First-principles data

formula; symmetry; functional; result; lab value
triclinic manganese sulfide (Mn3S4); P-1, no. 2; r2SCAN meta-GGA; maximum sphere-projected spin moment 4.04 Bohr magnetons; -
CsFeP2S7; C2; r2SCAN+rVV10; maximum sphere-projected spin moment 3.78 Bohr magnetons; -
tetragonal lanthanum titanium germanide (LaTiGe); P4/nmm, no. 129; r2SCAN meta-GGA; maximum sphere-projected spin moment 0.89 Bohr magnetons; -
monoclinic calcium zinc rhodium oxide (Ca2ZnRhO6); P2_1/c, no. 14; r2SCAN meta-GGA; "maximum sphere-projected spin moment 1.22 Bohr magnetons; min E(other magnetic orders) − min E(altermagnetic orders) -2.9 meV per magnetic atom"; -
orthorhombic Sr2Fe3O3Se2; Pbam, no. 55; r2SCAN meta-GGA; "maximum sphere-projected spin moment 3.19 Bohr magnetons; min E(other magnetic orders) − min E(altermagnetic orders) -32 meV per magnetic atom"; ordered moment 3.38 μB (for Fe, 20 K, neutron powder diffraction)
hexagonal Ti-Mn-Bi compound Ti6MnBi2; P-62m, no. 189; r2SCAN meta-GGA; maximum sphere-projected spin moment 2.41 Bohr magnetons; -
SrOsO4; Pbcm; r2SCAN meta-GGA; "maximum sphere-projected spin moment 0.65 Bohr magnetons; mean spin-splitting energy over the uppermost 1 eV of the occupied bands 0.018 eV; average spin splitting in the lowest 1 eV of unoccupied states 0.009 eV; maximum current spin polarization 8 %; min E(other magnetic orders) − min E(altermagnetic orders) 10 meV per magnetic atom"; -
orthorhombic Sc-Co-In compound Sc5Co2In4; Pbam, no. 55; r2SCAN meta-GGA; "maximum sphere-projected spin moment 1.03 Bohr magnetons; mean spin-splitting energy over the uppermost 1 eV of the occupied bands 0.018 eV; average spin splitting in the lowest 1 eV of unoccupied states 0.016 eV; maximum current spin polarization 7 %; min E(other magnetic orders) − min E(altermagnetic orders) 4.3 meV per magnetic atom"; -
tetragonal Ti-Mn-Au compound Ti3Mn2Au; P4/mmm, no. 123; r2SCAN meta-GGA; maximum sphere-projected spin moment 2.77 Bohr magnetons; -
K2Mn3V2O8(OH)2; C2/m; r2SCAN+U; maximum sphere-projected spin moment 4.18 Bohr magnetons; -
monoclinic K2RuBr4Cl2; C2/m, no. 12; r2SCAN+rVV10; maximum sphere-projected spin moment 1.33 Bohr magnetons; -
monoclinic rubidium copper chloride (RbCuCl3); C2/c, no. 15; r2SCAN+U+rVV10; "maximum sphere-projected spin moment 0.59 Bohr magnetons; min E(other magnetic orders) − min E(altermagnetic orders) -9.6 meV per magnetic atom"; -
RaNi2F6; P-31m; r2SCAN+U; maximum sphere-projected spin moment 1.75 Bohr magnetons; -
orthorhombic rubidium lithium protactinium sulfide (RbLiPaS3); Cmcm, no. 63; r2SCAN+rVV10; "maximum sphere-projected spin moment 0.93 Bohr magnetons; min E(other magnetic orders) − min E(altermagnetic orders) -1.3 meV per magnetic atom"; -
monoclinic lithium yttrium plutonium selenide (Li3Y2PuSe6); C2/m, no. 12; r2SCAN meta-GGA; maximum sphere-projected spin moment 4.81 Bohr magnetons; -
orthorhombic Ti-V-Ru compound Ti4VRu3; Pmmm, no. 47; r2SCAN meta-GGA; maximum sphere-projected spin moment 1.90 Bohr magnetons; -